Calculated properties

GGA-PBE predicts that CrMoO6 (Cmmm) has a calculated band gap E$_{g}$ of 0.00 eV. GGA-PBEsol gives Mg2SnSiAs4 (I-4) (-3% biaxial strain in the (110) plane, other dimensions held) an E$_{strain}$ of 19.75 meV per atom and an average in-plane stress (σ$_{xx}$ + σ$_{yy}$)/2 (tensile > 0) of -4.257 GPa. GGA-PBE predicts that B2 AlPd (Pm-3m) (remark: doubtful) has an average v$_{F}$ of 9.861 10⁵ m/s. MACE-MPA-0 (machine-learned potential) gives orthorhombic Si$_{4}$Ti$_{3}$Zr (Cmc2$_{1}$, No. 36) a K$_{0}$ of 144 GPa. SevenNet-l3i5 (machine-learned potential) gives monoclinic Co$_{2}$GePd$_{2}$Si$_{3}$ (Pm, No. 6) a wavenumber of the lowest-lying optical phonon at the Brillouin zone centre (negative if imaginary) of 73.68 1/cm. rev-vdW-DF2 gives tetragonal GeS$_{4}$Sb$_{2}$ (I$\bar{4}$m2, No. 119) a V/N of 23.1 Å³ per atom. r2SCAN meta-GGA predicts that rhombohedral CNTiW (R3m, No. 160) (P = 6 GPa) has a mean density of states in a window of roughly ±0.2 eV centred on E$_{F}$ of 0.309 states/eV per atom and an average v$_{F}$ of 6.621 10⁵ m/s. SCAN gives orthorhombic Ge$_{2}$O$_{8}$SiSn (Immm, No. 71) a calculated lowest direct band-gap energy E$_{dir}$ of 2.566 eV. HSE06 hybrid DFT gives cubic I$_{6}$Rb$_{2}$Sn (Fm$\bar{3}$m, No. 225) ((001) in-plane biaxial strain of -1.2%) a calculated lowest direct band-gap energy E$_{dir}$ of 0.815 eV. r²SCAN+rVV10 predicts that wurtzite InSb (P6$_{3}$mc, No. 186) has a calculated band gap E$_{g}$ of 0.00 eV. In the lab, InSb (zincblende, F-43m) shows a band gap of 0.17 eV (300 K). GGA-PBEsol predicts that orthorhombic Ca$_{3}$Ce$_{3}$Sn$_{2}$ (Pmmm, No. 47) has a magnetization M of 0.44 μB/atom. PET-OMat-S (machine-learned potential) gives rhombohedral Ni$_{2}$SiTeY$_{2}$ (R3m, No. 160) a formation energy per atom of -0.80 eV/atom. GFN1-xTB (tight binding) predicts that simple cubic Sn (P = 0.5 GPa) has a V/N of 24.2 Å³ per atom. In experiments on Sn (I41/amd) at ambient pressure, the volume is 27.05 Å³/atom (diffraction). PBE+U predicts that Sr2CoAu2O6 (I4/mmm) has a unit cell dimension a of 3.737 Å and a cell parameter along the c axis of 21.76 Å. GGA-PBE gives hcp Fe (P6$_{3}$/mmc, No. 194) (remark: not the ground state; doubtful) a mean density of states in a window of roughly ±0.2 eV centred on E$_{F}$ of 1.270 states/eV per atom and an average v$_{F}$ of 3.497 10⁵ m/s. SevenNet-l3i5 (machine-learned potential) gives tetragonal AlAs$_{4}$Ga$_{4}$Sb (I$\bar{4}$m2, No. 119) a formation energy per atom of -0.33 eV/atom. TASK gives Ge3SiO8 (Cmmm) (+0.5% biaxial strain in the (001) plane) a conduction-band effective mass of 0.34 mₑ. GGA-PBE predicts that orthorhombic GeHfSe$_{8}$Ti$_{2}$ (Pmm2, No. 25) (remark: doubtful: it includes the strain energy of another functional's geometry) has a formation energy per atom of -0.82 eV/atom. SevenNet-0 (machine-learned potential) predicts that HfNbCr2Mo4 (P4/mmm) has a V/N of 15.9 Å³ per atom. GGA-PBEsol gives CuCdO2 (P4/nmm) a V/N of 13.6 Å³ per atom. MACE-MPA-0+D3(BJ) (machine-learned potential) gives rhombohedral CdMgTe$_{5}$Zn$_{3}$ (R3m, No. 160) a C$_{44}$ of 12.81 GPa. PET-OMat-S (machine-learned potential) predicts that MnCoNi2 (Pmmm) (+0.5% biaxial strain in the (010) plane) has an E$_{strain}$ of 0.295 meV per atom and an average in-plane stress (σ$_{xx}$ + σ$_{yy}$)/2 (tensile > 0) of 0.780 GPa. GGA-PBE gives Cs3Cl2Br (P-3m1) an ε$_{s}$ of 10.4. PET-MAD-S 1.6 (machine-learned potential) predicts that ZrTaWSi6 (P2) (+0.75% uniaxial strain along [010]) has an E$_{strain}$ of 0.831 meV per atom and a uniaxial tensile stress (negative in compression) of 2.472 GPa. rev-vdW-DF2 predicts that rhombohedral Bi$_{2}$GeTe$_{4}$ (R$\bar{3}$m, No. 166) (P = 1.5 GPa) has a conduction-band effective mass of 0.12 mₑ. DFT-LDA gives a two-dimensional crystal of Ge$_{2}$SSe (both in-plane lattice constants changed by +0.5%) a calculated band gap E$_{g}$ of 1.08 eV. PBEsol+U predicts that Zr3GeO8 (P-43m) has a conduction-band effective mass of 2.06 mₑ. PBE+U predicts that rhombohedral CoMnO$_{6}$Sr$_{3}$ (R$\bar{3}$c, No. 167) has a unit cell dimension a of 9.618 Å and a cell parameter along the c axis of 10.87 Å. GGA-PBE predicts that rock-salt MgSe (Fm-3m) has a formation energy per atom of -1.24 eV/atom. Experiment gives it a formation enthalpy of -293 kJ/mol (powder, tabulated experimental enthalpy). rSCAN predicts that Hf2ZrSnO8 (Pmm2) (remark: doubtful) has a harmonic average of the effective mass of holes over crystal directions of 1.504 mₑ. LDA+U gives monoclinic GeMg$_{4}$O$_{8}$Sn (P2/m, No. 10) a conduction-band effective mass of 0.31 mₑ. GGA-PBE predicts that rhombohedral Li$_{2}$O$_{6}$OsPt (R$\bar{3}$, No. 148) (-3% equibiaxial strain in (0001), other strain components zero) has an average nearest-neighbor distance ⟨d$_{NN}$⟩ of 1.871 Å, a smallest first-neighbour distance of osmium of 1.910 Å and a distance from osmium to the furthest atom in its first coordination sphere of 1.910 Å.